Computed values

| compound | symmetry | system | functional | remark | V/N [Å³ per atom] | experimental value |
|---|---|---|---|---|---|---|
| Co2RhNiP2 | P-62m | +2% uniaxial strain parallel to [0001] | MACE-MPA-0 (machine-learned potential) | - | 11.7 | - |
| VZn3 | Pm-3m | - | PET-OMat-S (machine-learned potential) | - | 14.0 | volume 14.24 Å³/atom (diffraction) |
| cubic SrRuO3 | Pm-3m | under 2.5 GPa | DFT (PBEsol) | - | 11.8 | SrRuO3 (Pnma) at ambient pressure: volume 12.08 Å³/atom (diffraction) |
| MgSiO3 | Cm | under biaxial strain of +0.75% in the (100) plane | SevenNet-0 (machine-learned potential) | doubtful: it relaxed to a cell whose proportions differ from the given one's by over 8% | 10.6 | unstrained MgSiO3 (Pbca): volume 10.42 Å³/atom (diffraction) |
| 8H-SiC | P63mc | -4.5% uniaxial strain along [0001] | EDIP (force field) | - | 10.1 | unstrained SiC (8-layer polytype, P63mc): volume 10.34 Å³/atom (diffraction) |
| Bi2RuFeO6 | R3 | - | DFT (PBEsol) | - | 12.1 | - |
| MnNi3 | Pm-3m | - | MACE-MPA-0 (machine-learned potential) | - | 11.4 | volume 11.60 Å³/atom (diffraction) |
| rock-salt MgS | Fm-3m | -1% biaxial strain in the (001) plane | PET-OMAD-S (machine-learned potential) | - | 17.1 | unstrained MgS (Fm-3m): volume 17.61 Å³/atom (diffraction) |